Calculated properties

Formula	Space group	Case	Functional	Result	experiment
lithium lanthanum gold germanide LiLaAu₄Ge₄	P4mm	-	DFT-r2SCAN	electronic DOS in a window of about ±0.2 eV centered on the Fermi energy 0.387 states/eV per atom	-
rock salt yttrium monoselenide	-	at 0.5 GPa	DFT-PBEsol	electronic DOS in a window of about ±0.2 eV centered on the Fermi energy 0.491 states/eV per atom; average vF 8.552 10⁵ m/s; melting point 2330 K	YSe (Fm-3m) at ambient pressure: melting point = 2390 K (polycrystal, visual polythermal analysis)
intermetallic NiFe	R3̄m	-	DFT-r2SCAN	electronic DOS in a window of about ±0.2 eV centered on the Fermi energy 0.926 states/eV per atom; average vF 3.628 10⁵ m/s; DOS spin polarization near EF -70.16 %; maximum spin magnetic moment on a single atom 2.854 μ_B	NiFe (alloy, Fm-3m): ordered moment = 2.6 μB (for Fe, neutron diffuse scattering)
V₂NbCN₂	Pm	-	DFT-PBEsol	electronic DOS in a window of about ±0.2 eV centered on the Fermi energy 0.243 states/eV per atom	-
hafnium tantalum niobium nitride HfTaNbN₃	Imm2	+3.6% [001] uniaxial strain	DFT-PBE	electronic DOS in a window of about ±0.2 eV centered on the Fermi energy 0.286 states/eV per atom; ΔE vs. the undeformed cell 12.16 meV/atom; uniaxial stress σ (positive in tension) 9.760 GPa	-
intermetallic Ag₃Cu₃Sn₂	Pmm2	(001) biaxial strain, ε∥ = +2%, ε⊥ = 0	DFT-PBEsol	electronic DOS in a window of about ±0.2 eV centered on the Fermi energy 0.275 states/eV per atom; mean biaxial stress (tension positive) 4.170 GPa	-
NbGeSb	P4/nmm	+3% [110] uniaxial strain	DFT-PBEsol	electronic DOS in a window of about ±0.2 eV centered on the Fermi energy 0.297 states/eV per atom; ΔE vs. the undeformed cell 12.62 meV/atom; uniaxial stress σ (positive in tension) 6.943 GPa	-
tantalum zirconium antimonide Ta₃Zr₃Sb₂	Pmm2	-	revPBE	electronic DOS in a window of about ±0.2 eV centered on the Fermi energy 1.176 states/eV per atom	-
intermetallic AuCuSn₂	Pmma	-	DFT-r2SCAN	electronic DOS in a window of about ±0.2 eV centered on the Fermi energy 0.330 states/eV per atom	-
gamma-TiCu	P4/nmm	at 3 GPa	DFT-PBE	electronic DOS in a window of about ±0.2 eV centered on the Fermi energy 0.609 states/eV per atom; average vF 3.876 10⁵ m/s	-
Ru5Ir	R32	-3% uniaxial strain along [11-20]	AM05	electronic DOS in a window of about ±0.2 eV centered on the Fermi energy 0.828 states/eV per atom	-
SrY2CoO5	Immm	-	DFT-PBEsol	electronic DOS in a window of about ±0.2 eV centered on the Fermi energy 0.180 states/eV per atom; DOS spin polarization near EF -51.17 %; Hill-averaged shear modulus GH 61.95 GPa; Young's modulus E in the Hill approximation 162.8 GPa; VRH Poisson's ratio 0.314; aggregate compressional wave velocity VP 6.260 km/s	-